Simulation summary

zinc-blende aluminium phosphide (F-43m, no. 216) ((001) biaxial strain, ε = -2%) was studied in PBEsol, where its Hill shear modulus equals 45.47 GPa, its isotropic Young's modulus in the Voigt–Reuss–Hill (VRH) scheme equals 117.5 GPa, its E_strain equals 6.752 meV atom⁻¹, its ⟨σ∥⟩ (tension positive) equals -2.694 GPa and its Hill-averaged Poisson ratio equals 0.292.
Within PBE, niobium metal (Nb) is found to have a V/N of 18.1 Å3/atom. Experimentally, it has a volume of 18.56 Å³/atom (diffraction).
Within PBEsol, intermetallic MoCu2Al (F-43m, no. 216) is found to have a ρ of 7.836 g cm⁻³, a mean NN distance of 2.582 Å, an a of 5.962 Å and a ⟨d⟩ from the Mo site to its 8 NNs of 2.582 Å.
Within PBEsol, zinc-blende CdSe (F-43m) (at 3 GPa) is found to have an a of 5.988 Å, a ρ of 5.920 g cm⁻³, a mean NN distance of 2.593 Å, a shortest Se–X distance (X in the first shell) of 2.593 Å, a longest Se bond length in the first coordination shell of 2.593 Å and a dilatation ΔV/V of -4.939 %. In the lab, CdSe (sphalerite, F-43m) at ambient pressure shows a = 6.05 Å (298 K). In the lab, CdSe (zinc blende, F-43m) at ambient pressure shows a density of 5.66 g/cm³.
Hg4Te3S (P-43m) was studied in PBEsol (remark: doubtful), where its aggregate shear-wave velocity VS equals 1.206 km s⁻¹.
Within r²SCAN, B3 zinc(II) oxide is found to have an electron effective mass m* of 0.18 m_0. As measured, ZnO (wurtzite, P63mc) has an electron mass of 0.24 m_e.
alpha-CsCl (Pm-3m) (at 3 GPa) was studied in PBEsol, where its birefringence (ne − no) equals 0.000.
CaF2-type nickel disilicide ([001] axis strained uniaxially by -1.5%) was studied in GFN1-xTB (tight binding), where its E_strain equals 0.259 meV atom⁻¹ and its σ (uniaxial, tension positive) equals -0.250 GPa.
AlB2-type tantalum diboride (P6/mmm, no. 191) ((11-20) biaxial strain, ε = -2%) was studied in PBEsol (remark: without LO-TO splitting), where its top zone-centre optical mode equals 876 cm-1.
niobium molybdenum nitride (NbMoN2) (Pmm2, no. 25) (using the WMoN2 cell parameters) was studied in r²SCAN, where its resistivity ρ at 300 K equals 18.1 uOhm cm.
B2 IrAl was studied in PBEsol (remark: without LO-TO splitting), where its top zone-centre optical mode equals 292 cm-1.
ScIn2GaN4 (R-3m) was studied in PET-OMAD-S+D3(BJ) (machine-learned potential), where its ΔHf equals -0.56 eV/atom.
BN (P-6m2) was studied in rev-vdW-DF2, where its B0 equals 138 GPa. Experiment gives BN (zinc blende, F-43m) a bulk modulus of 400 GPa (Brillouin scattering).
ScInAl2N4 (P4mm) was studied in PBEsol, where its ρ equals 5.437 g cm⁻³, its mean NN distance equals 2.015 Å, its a equals 3.099 Å, its lattice constant c equals 8.581 Å and its ⟨d⟩ from the In site to its 6 NNs equals 2.235 Å.
intermetallic Ta3Sn (Pm-3n, no. 223) was studied in PET-MAD-S 1.6 (machine-learned potential), where its ΔHf equals -0.08 eV/atom.
Within LDA, epsilon-titanium dihydride ([001], [110] shear strain component = +2.25%) is found to have an electronic density of states near the Fermi level (within about 0.2 eV) of 0.391 states/eV per atom, a Fermi-surface average of vF of 2.396 10⁵ m/s, an intraband plasma frequency ωp (isotropic average) of 3.142 eV, a bulk resistivity × MFP, directional mean of 14.89 10⁻¹⁶ Ω m², an E_strain of 0.114 meV atom⁻¹ and a shear stress τ of 0.455 GPa.
molybdenum monophosphide (MoP) (P-6m2, no. 187) ((10-10) biaxial strain, ε = +3%) was studied in PBEsol, where its electronic density of states near the Fermi level (within about 0.2 eV) equals 0.399 states/eV per atom, its Fermi-surface average of vF equals 6.119 10⁵ m/s, its intraband plasma frequency ωp (isotropic average) equals 5.417 eV, its bulk resistivity × MFP, directional mean equals 11.17 10⁻¹⁶ Ω m², its E_strain equals 36.23 meV atom⁻¹ and its ⟨σ∥⟩ (tension positive) equals 13.15 GPa.
Within PBEsol, sodium silver antimonide (NaAg2Sb) (Fm-3m, no. 225) is found to have a ρ of 7.492 g cm⁻³, a mean NN distance of 2.961 Å, an a of 6.837 Å and a ⟨d⟩ from the Ag site to its 8 NNs of 2.961 Å.
Within PET-OMAD-S (machine-learned potential), Mg2La (Fd-3m) is found to have a V/N of 27.3 Å3/atom. In the lab, Mg2La (Fd-3m) shows a volume of 28.14 Å³/atom (diffraction).
Within LDA, ordered Si0.5Sn0.5 (P-6m2, no. 187) ((0001) biaxial strain, ε = -1.6%) (remark: doubtful: the gap is so narrow that the bands may be crossed or inverted) is found to have a calculated Eg (direct) of 0.333 eV.
ordered W0.5Mo0.5Ge2 (P4/mmm, no. 123) was studied in PBEsol, where its ρ equals 10.61 g cm⁻³, its mean NN distance equals 2.672 Å, its a equals 3.300 Å, its lattice constant c equals 8.194 Å and its ⟨d⟩ from the W site to its 10 NNs equals 2.706 Å.
Within r²SCAN, NbTaMo (I4mm) is found to have a V/N of 17.1 Å3/atom.
Within PET-MAD-S 1.6 (machine-learned potential), In2AlAs2Sb (I-4m2, no. 119) is found to have a V/N of 28.4 Å3/atom.
D022 vanadium trialuminide was studied in MACE-MPA-0 (machine-learned potential), where its V/N equals 14.2 Å3/atom.
Within PBEsol, platinum cobalt oxide (PtCoO2) (R-3m, no. 166) ((0001) biaxial strain, ε = +3%) is found to have an intraband plasma frequency ωp (isotropic average) of 4.546 eV, a Drude plasma frequency for light polarized in the basal plane of 5.567 eV, a bulk resistivity × MFP, basal plane of 15.04 10⁻¹⁶ Ω m², an E_strain of 23.95 meV atom⁻¹, a ⟨σ∥⟩ (tension positive) of 12.02 GPa and a Fermi-surface average of vF of 6.625 10⁵ m/s.
CaSn (Cmcm) was studied in PBEsol, where its V/N equals 29.3 Å3/atom.
CSi3 (R3m, no. 160) was studied in r²SCAN, where its electronic density of states near the Fermi level (within about 0.2 eV) equals 0.154 states/eV per atom and its Fermi-surface average of vF equals 6.835 10⁵ m/s.
Within PBE, rock-salt LaS (Fm-3m) (-1.6% biaxial strain in the (001) plane) (remark: without LO-TO splitting) is found to have a top zone-centre optical mode of 274 cm-1.
intermetallic RhNiAl2 (P4/mmm, no. 123) was studied in MACE-MPA-0 (machine-learned potential) (remark: without LO-TO splitting), where its top zone-centre optical mode equals 367 cm-1.
Within PBEsol, ScAlN2 (R3m) (+1.6% uniaxial strain along [1-100]) is found to have a Hill-averaged Poisson ratio of 0.342, an aggregate compressional wave velocity VP of 8.444 km s⁻¹, an aggregate shear-wave velocity VS of 4.138 km s⁻¹ and an elastic Debye temperature θD of 597.5 K.
carborundum (SiC) (P3m1, no. 156) (under 2.5 GPa pressure) was studied in PBEsol, where its dilatation ΔV/V equals -1.099 %.
Within PBEsol, intermetallic Os2Al3 (I4/mmm, no. 139) is found to have a resistivity ρ at 300 K of 14.2 uOhm cm.